With HSE06@PBE, we obtain for hexagonal dilithium peroxide (P6₃/mmc, No. 194) (+1% [112̄0] uniaxial strain) a calculated smallest valence-to-conduction band gap at the same k-point of 4.438 eV. In experiments on unstrained LiO (P63/mmc), the optical gap is 3.0 eV (powder, 295 K, UV/Vis diffuse reflectance).
Calculations on cubic SrTiO3 (Pm-3m) with PBEsol0 yield a calculated smallest valence-to-conduction band gap at the same k-point of 4.309 eV. Measurements on it find a smallest direct gap of 3.77 eV (cubic perovskite, single crystal, 300 K, spectroscopic ellipsometry).